We ran DFT (LDA) on Mn2Co4AlGe in P4/mmm and found that its DOS near EF (about ±0.2 eV) is 0.419 states/eV per atom, its spin polarization around the Fermi energy is 93.62 % and its largest atomic spin magnetic moment is 2.726 Bohr magnetons.

We ran DFT-PBEsol on KSbSeTe in R3m and found that its computed energy band gap is 0.82 eV.

We ran DFT-r2SCAN on ScMgAg2Au3 in C2 and found that its ΔEf is -0.40 eV per atom.

We ran r2SCAN+rVV10 on SnWSe4 in C2/m and found that its DOS near EF (about ±0.2 eV) is 0.340 states/eV per atom.

We ran DFT-HSE06 on Mn5Ga2Ge in I-4m2 (-1% equibiaxial strain in (001)) (remark: not the ground state) and found that its DOS near EF (about ±0.4 eV) is 0.409 states/eV per atom and its largest atomic spin magnetic moment is 4.436 Bohr magnetons.

We ran DFT-r2SCAN on WCo7 in Fm-3m and found that its DOS near EF (about ±0.2 eV) is 0.894 states/eV per atom, its spin polarization around the Fermi energy is -56.64 % and its largest atomic spin magnetic moment is 2.097 Bohr magnetons.

We ran DFT-HSE06 on Ga2InPAs2 in P3m1 ((0001)-plane biaxial strain: +3%, cell clamped out of plane) and found that its computed minimum direct band gap is 0.678 eV, its strain energy Es is 22.32 meV atom⁻¹ and its average in-plane stress (tensile positive) is 4.628 GPa.

When C8H4N2S2 in P21/c (at 1.5 gigapascals) is calculated with rVV10, the mh* (harmonic average over directions) is 2.197 mₑ.

We ran rev-vdW-DF2 on HfNbPtS6 in P3m1 and found that its cell volume per atom is 20.0 Å^3/atom.

We ran evGW0@r2SCAN on C10H5Cl2NO2 in P-1 and found that its computed minimum direct band gap is 5.492 eV.

We ran DFT-HSE06 on Sc5Cu4Al in P4/mmm (+3% uniaxial strain along [100]) and found that its DOS near EF (about ±0.2 eV) is 0.546 states/eV per atom, its strain energy Es is 4.038 meV atom⁻¹ and its stress along the uniaxial loading direction (positive for tension) is 2.293 GPa.

We ran MACE-MPA-0 (machine-learned potential) on VWTi2C4 in R-3m and found that its Hill-averaged shear modulus GH is 187.2 GPa, its Hill Young's modulus EH is 469.0 GPa, its elastic tensor component C11 is 576.5 GPa, its elastic tensor component C12 is 189.0 GPa, its elastic tensor component C13 is 213.0 GPa and its elastic tensor component C33 is 468.8 GPa.

We ran DFT-r2SCAN on BaYLiTe3 in P21/m (in the BaYLiSe3 lattice) and found that its computed energy band gap is 0.68 eV.

We ran r2SCAN+rVV10 on NiTa2Br12 in P-1 and found that its mh* (harmonic average over directions) is 0.799 mₑ and its largest atomic spin magnetic moment is 1.532 Bohr magnetons.

We ran TASK on ZnCoS2 in P-4m2 and found that its magnetic moment is 0.00 μB/atom.

When NaBe4As3 in P4/mmm is calculated with DFT-PBEsol, the ΔEf is -0.20 eV per atom.

When ordered Ge0.75Si0.25C in Pm is calculated with DFT-r2SCAN, the lattice parameter along the a axis is 4.661 Å, the cell parameter along the b axis is 2.887 Å, the c lattice constant is 7.242 Å, the mass per unit volume is 5.014 g cm⁻³, the ⟨dNN⟩ is 1.766 Å and the conventional unit cell angle β is 92.25 degrees.

We ran DFT-PBEsol on FeNi7B4 in Cmm2 and found that its computed energy band gap is 0.00 eV.

When Ga2Ge3S3Te3 in R3m is calculated with r2SCAN+SOC (remark: doubtful: it includes the strain energy of another functional's geometry), the ΔEf is -0.19 eV per atom.

Experiment gives VNi2Ga (Fm-3m) a volume of 12.23 Å³/atom (diffraction). When VNi2Ga in P21/m is calculated with SevenNet-l3i5 (machine-learned potential), the cell volume per atom is 12.2 Å^3/atom.

We ran DFT-PBEsol on rhombohedral LaCoO3 (+1% equibiaxial strain in (0001)) and found that its DOS near EF (about ±0.2 eV) is 0.502 states/eV per atom, its strain energy Es is 2.027 meV atom⁻¹ and its average in-plane stress (tensile positive) is 3.322 GPa.

We ran DFT-r2SCAN on Au7Ag2In2 in C2/m (+0.5% uniaxial strain along [001]) and found that its computed energy band gap is 0.00 eV.

We ran DFT-r2SCAN on HgInAsSe in R3m and found that its lattice parameter along the a axis is 4.339 Å, its c lattice constant is 21.39 Å, its mass per unit volume is 6.703 g cm⁻³ and its ⟨dNN⟩ is 2.608 Å.

We ran MACE-MPA-0 (machine-learned potential) on AlGa3P2As2 in Cm and found that its cell volume per atom is 22.2 Å^3/atom.

When beta-Ge3N4 (+3.6% shear, axes [1-100] and [11-20]) is calculated with GLLB-SC, the CBM effective mass is 0.26 mₑ.

When Rh4PdNi in Amm2 is calculated with DFT-r2SCAN, the magnetic moment is 0.84 μB/atom.

When Y4CoNi3Sn2 in Cm (-1.5% equibiaxial strain in (010)) is calculated with DFT-r2SCAN, the cell volume per atom is 19.9 Å^3/atom.

When SnPtS4 in Imma is calculated with DFT-HSE06, the computed energy band gap is 1.67 eV.

When Hf2N2Se in P63/mmc is calculated with MS0, the cell volume per atom is 14.7 Å^3/atom.

In the lab, unstrained SbSeBr (SbSI type, Pnma) shows a band gap of 1.84 eV. We ran GW (G0W0@PBE) on SbSeBr in P63mc (in the SbSeCl lattice) and found that its computed energy band gap is 1.21 eV.

We ran DFT-r2SCAN on Pd3Co2AgIn2 in R3m and found that its magnetic moment is 0.51 μB/atom.

We ran SevenNet-0 (machine-learned potential) on Mg2Nb2Sc in I4/mmm and found that its lowest zone-center optical phonon frequency (negative if imaginary) is 56.57 cm-1.